With LDA, we obtain for Hf$_{2}$SnSiO$_{8}$ [#119] (+1.5% biaxial strain in the (001) plane) an effective mass of electrons of 0.58 mₑ.

With PBEsol, we obtain for VTaO$_{2}$Se$_{2}$ [#65] a density of 7.600 g cm⁻³, an average distance from each atom to its closest neighbor of 2.167 Å, a cell length a of 6.578 Å, a lattice parameter b of 8.828 Å, a unit-cell edge length c of 3.174 Å and an avg. NN distance at the Ta site (4 neighbors) of 2.023 Å.

With PBEsol, we obtain for MoPAs [#8] an electronic DOS in a window of about ±0.2 eV centered on the Fermi energy of 0.279 states/eV per atom.

Calculations on SnSi$_{2}$O$_{6}$ [#21] with MACE-MPA-0 (machine-learned potential) yield an E$_{form}$ of -2.5 eV per atom.

With optB86b-vdW, we obtain for hexagonal diamond silicon (+1.5% biaxial strain in the (0001) plane) a calculated bandgap energy of 0.4 eV. Measurements on unstrained Si (4-layer polytype, P63/mmc) find a band gap of 1.2 eV (optical transmission).

Calculations on Hg3S2Te [C2] (+3.6% biaxial strain in the (100) plane) with HSE06 yield a calculated minimum direct band gap of 1.251 eV.

Calculations on B1 chromium nitride with PW91+SOC (remark: not the ground state) yield a DOS at the Fermi level of 1.541 states/eV per atom, a mean Fermi speed of 1.870 10⁵ m/s and a maximum site-projected spin moment of 2.233 μ_B. In the lab, CrN (Fm-3m) shows an ordered moment of 2.4 μB (for Cr, in the orthorhombic phase below the Néel point, by neutron diffraction).

Calculations on the indium gallium aluminum phosphide InGaAl2P4 [P1, No. 1] with PBEsol yield an E$_{rel}$ (reference: Pm ordering, 62% unlike pairs) of -0.374 meV per atom.

Calculations on InGaNSb [#25] with MACE-MPA-0 (machine-learned potential) (remark: doubtful: it relaxed to a cell whose proportions differ from the given one's by over 8%) yield a V/N of 22 Å³ per atom.

With r2SCAN, we obtain for Na$_{2}$TaNbO$_{6}$ [#225] a cell length a of 7.896 Å, a density of 5.611 g cm⁻³, an average distance from each atom to its closest neighbor of 2.137 Å, a distance from niobium to the closest atom in its first coordination shell of 1.973 Å and a d$_{max}$ from Nb to its first coordination shell of 1.973 Å.

With WC, we obtain for CoNi$_{2}$Cu [#160] a net magnetization of 0.7 μ_B/atom.

With PBEsol, we obtain for an atomically thin sheet of tungsten niobium telluride WNbTe4 (+2% equibiaxial in-plane strain) (remark: doubtful) an E$_{strained}$ − E$_{unstrained}$ of 9.559 meV per atom.

With PBE+SOC, we obtain for a sheet of ZrSnSe4 (-0.8% biaxial strain in its plane) a workfunction of 5.7 eV.

With PBEsol, we obtain for HfZr$_{2}$NbSi$_{4}$ [#47] an electronic DOS in a window of about ±0.2 eV centered on the Fermi energy of 0.496 states/eV per atom.

Calculations on HfZrTi$_{2}$O$_{8}$ [#35] (+1% uniaxial strain along [100], other dimensions held) with MS2 yield a hole effective mass m$_{h}$* harmonically averaged over directions of 2.363 mₑ.

Calculations on Sr$_{2}$AlSbO$_{6}$ [#225] (at 20 GPa) with PBE yield a V/N of 11 Å³ per atom.

With LDA, we obtain for TlCu$_{4}$Se$_{3}$ [#123] (-1% uniaxial strain along [001]) an electronic DOS in a window of about ±0.2 eV centered on the Fermi energy of 0.320 states/eV per atom, an E$_{strained}$ − E$_{unstrained}$ of 0.296 meV per atom and a uniaxial stress (tension positive) of -0.396 GPa.

With rev-vdW-DF2, we obtain for GaSb$_{2}$BN$_{4}$ [#25] a calculated bandgap energy of 0.0 eV.

With PBE, we obtain for InGaP$_{2}$ [#156] (at 6 GPa) a V/N of 22 Å³ per atom.

With PBE+D3(BJ), we obtain for orthorhombic Sb2Se3 [Pnma] an effective mass of electrons of 0.18 mₑ. As measured, Sb2Se3 (Pnma) has an electron mass of 2.2 m_e.

Calculations on RuCo$_{3}$Si$_{8}$ [#65] with PBE yield a V/N of 14 Å³ per atom.

Calculations on Au$_{2}$ZnSnO$_{4}$ [#164] with PBEsol yield an electronic DOS in a window of about ±0.2 eV centered on the Fermi energy of 0.614 states/eV per atom.

With PBEsol, we obtain for Ga2GeSiO7 [Cm] (remark: doubtful) a hole effective mass m$_{h}$* harmonically averaged over directions of 2.507 mₑ.

With LDA, we obtain for Ga$_{3}$PAs$_{2}$ [#156] a wavenumber of the lowest-lying optical phonon at the Brillouin zone centre (negative if imaginary) of 56.38 cm-1.

With rev-vdW-DF2, we obtain for NbBiBr [#156] a V/N of 26 Å³ per atom.

Calculations on cinnabar (mercury sulfide) [#154] (-2.25% biaxial strain in the (10-10) plane) with GW (G0W0 from PBE) yield a calculated bandgap energy of 1.8 eV. Experiment gives unstrained HgS (P3221) a band gap of 2.0 eV.

With LDA, we obtain for Sr3ZrTi2O9 [Cmmm] (-2.25% biaxial strain in the (001) plane) an effective mass of electrons of 0.56 mₑ.

Calculations on L12 NbRu3 [Pm-3m] (at 2.5 GPa) with MACE-MPA-0 (machine-learned potential) (remark: without LO-TO splitting) yield a highest optical phonon frequency at Γ of 165 cm-1.

Calculations on beta-germanium nitride [#176] with TPSS (remark: doubtful: it includes the strain energy of another functional's geometry) yield an energy relative to the I-43d phase of -46.89 meV per atom.

Calculations on Ni2SSe [P4mm] with LDA (remark: doubtful: it relaxed to a cell whose proportions differ from the given one's by over 8%; without LO-TO splitting) yield a highest optical phonon frequency at Γ of 365 cm-1.

With PET-OMat-S (machine-learned potential), we obtain for zinc selenide [#129] (remark: doubtful: it includes the strain energy of another functional's geometry) an E$_{form}$ of -0.5 eV per atom. In the lab, ZnSe (α, F-43m) shows a formation enthalpy of -164.5 kJ/mol (298.15 K, vapour pressure).

Calculations on NbSiC2 [P3m1] (-1.2% biaxial strain in the (11-20) plane) with PET-OMat-S (machine-learned potential) yield a V/N of 12 Å³ per atom.